Computed values

* Ca2CuO2Cl2 (I4/mmm, no. 139): MACE-MPA-0 (machine-learned potential) volume per atom 16.9 Å3/atom [lab value: volume 15.99 Å³/atom (diffraction)]
* NaYbS2 (R-3m, no. 166), -1% uniaxial strain along [0001]: DFT (r2SCAN) average transverse strain 0.178 %